{"compound": "cubic strontium phosphide Sr2P", "space_group": "Fd-3m", "method": "MACE-MPA-0 (machine-learned potential)", "formation energy [eV per atom]": -0.86}
{"compound": "orthorhombic ordered ZnAl1.5Ga0.5Se2S2", "space_group": "P222", "method": "DFT-PBEsol", "longitudinal speed of sound in a polycrystal [km/s]": 4.817, "transverse speed of sound in a polycrystal [km/s]": 2.735, "elastic Debye temperature [K]": 324.5}
{"compound": "triclinic ordered Al0.5Ga1.5Te5", "space_group": "P1", "method": "HSE06+D3", "density [g/cm³]": 5.489, "mean distance to the nearest neighbour [Å]": 2.654, "lattice constant a [Å]": 7.139, "lattice constant b [Å]": 8.374, "lattice constant c [Å]": 8.300, "mean distance from Al to its 4 nearest neighbours [Å]": 2.643}
{"compound": "tetragonal LaNbO4", "system": "aluminum-for-niobium substitution (AlNb), substitution level 1/8", "method": "MACE-MPA-0 (machine-learned potential)", "substitution energy [eV]": 3.28}
{"compound": "monoclinic lead iron bismuth oxide Pb2FeBiO6", "space_group": "C2/m", "system": "(010) slab, 5.7 Å thick film", "method": "r2SCAN+rVV10", "remark": "not the ground state", "magnetic moment [μB per atom]": 0.30}
{"compound": "BaCuCrTeS2", "space_group": "P21/m", "method": "DFT-PBEsol", "remark": "doubtful: the gap is so narrow that the bands may be inverted", "hole mass (harmonic mean over directions) [m_e]": 0.884}
{"compound": "tetragonal ordered Sr0.5Ca2.5Zn2", "space_group": "P4/mmm", "system": "(110) slab, 7.8 Å thick film", "method": "DFT-r2SCAN", "density of states within about 0.2 eV of the Fermi level [states/eV per atom]": 0.829}
{"compound": "MoWCo4Ni2", "space_group": "Cmmm", "method": "rev-vdW-DF2", "density of states within about 0.4 eV of the Fermi level [states/eV per atom]": 1.198}
{"compound": "Pt4CuAg3Bi8", "space_group": "P-3m1", "method": "PET-MAD-S 1.6 (machine-learned potential)", "formation energy [eV per atom]": -0.13}
{"compound": "tetragonal magnesium titanium nickel antimonide MgTiNi2Sb2", "space_group": "I-42d", "system": "copper-for-nickel substitution (CuNi), substitution level 1/8", "method": "r2SCAN+rVV10", "calculated widest gap near the Fermi level [eV]": 0.373, "calculated gap between filled and empty levels [eV]": 0.000, "experiment": "undoped MgTiNi2Sb2 (alloy, F-43m): band gap = 0.22 eV (thermal activation of electrical conductivity)"}
{"compound": "trigonal ordered Ba0.75Sr0.25Mg2", "space_group": "P3m1", "method": "HISS", "density of states within about 0.4 eV of the Fermi level [states/eV per atom]": 0.656}
{"compound": "tetragonal calcium nickel germanide CaNiGe", "space_group": "P4/nmm", "system": "(100) slab, 10.3 Å thick film", "method": "DFT-PBEsol", "work function [eV]": 3.34}
{"compound": "orthorhombic BaAu2GaAl intermetallic", "space_group": "Cmme", "system": "cadmium-for-gold substitution (CdAu) (4-fold site), substitution level 1/12", "method": "PET-OMat-S (machine-learned potential)", "substitution energy [eV]": 1.01}
{"compound": "InTaO4", "space_group": "C2/m", "system": "(001) surface, 6.6 Å film", "method": "vdW-DF-cx", "ionization energy [eV]": 8.09}
{"compound": "monoclinic ZrO2", "system": "tin-for-zirconium substitution (SnZr), substitution level 1/8", "method": "DFT-HSE06", "lattice constant a [Å]": 5.148, "lattice constant b [Å]": 5.162, "lattice constant c [Å]": 5.357, "mean distance from the doped site to its 7 nearest neighbours [Å]": 2.158, "change in volume per atom [%]": 0.128}
{"compound": "monoclinic YFe4Ni8 intermetallic", "space_group": "C2/m", "system": "neutral interstitial oxygen atom (O_i), 26-atom host supercell", "method": "N12", "density of states within about 0.4 eV of the Fermi level [states/eV per atom]": 1.082, "spin polarisation near the Fermi level [%]": -47.62, "net spin moment of the cell [μB]": 26.93, "largest spin moment on one atom [μB]": 2.470}
{"compound": "hexagonal RhAl2 intermetallic", "space_group": "P-62m", "system": "(10-10) slab, 18.4 Å thick film", "method": "DFT-r2SCAN", "work function [eV]": 4.64}
{"compound": "triclinic SrMg2Sn4 intermetallic", "space_group": "P-1", "system": "neutral missing strontium atom (VSr), 28-atom cell, chemical potentials of the pure elements", "method": "DFT-r2SCAN", "formation energy [eV]": 2.29}
{"compound": "tetragonal hafnium niobium silicide HfNb2Si2", "space_group": "P4/mbm", "system": "(101) slab, 10.8 Å thick film", "method": "WC", "density of states within about 0.2 eV of the Fermi level [states/eV per atom]": 0.570}
{"compound": "Mg3HfTi2Pd6", "space_group": "Cmmm", "method": "MACE-MPA-0 (machine-learned potential)", "shear modulus (Hill average) [GPa]": 26.88, "Young's modulus (Hill average) [GPa]": 72.95, "highest zone-centre vibration of the computed cell [cm⁻¹]": 253.2, "Poisson's ratio (Hill average)": 0.357, "longitudinal speed of sound in a polycrystal [km/s]": 3.843, "transverse speed of sound in a polycrystal [km/s]": 1.813}
{"compound": "rhombohedral zirconium titanium tin silicide ZrTi6SnSi3", "space_group": "R3m", "method": "DFT-PBEsol", "density of states within about 0.4 eV of the Fermi level [states/eV per atom]": 0.923, "energy of mixing from ZrTi6Sn4 and ZrTi6Si4 in the R-3m structure [meV/atom]": -5.122}
{"compound": "Pb3SnSe3Te", "space_group": "Amm2", "system": "neutral Pb-on-Sn antisite, 32-atom cell, from the pure elements", "method": "DFT-r2SCAN", "formation energy [eV]": -0.53}
{"compound": "trigonal strontium indium oxide Sr9In3O2", "space_group": "P-3m1", "method": "DFT-r2SCAN", "lattice constant a [Å]": 7.484, "lattice constant c [Å]": 9.160}
{"compound": "monoclinic Zr6C5O", "space_group": "C2/m", "system": "neutral missing zirconium atom (VZr) (site 1 of 2), 36-atom cell, chemical potentials of the pure elements", "method": "DFT (LDA)", "remark": "doubtful: it includes the strain energy of another functional's geometry", "formation energy [eV]": 7.77}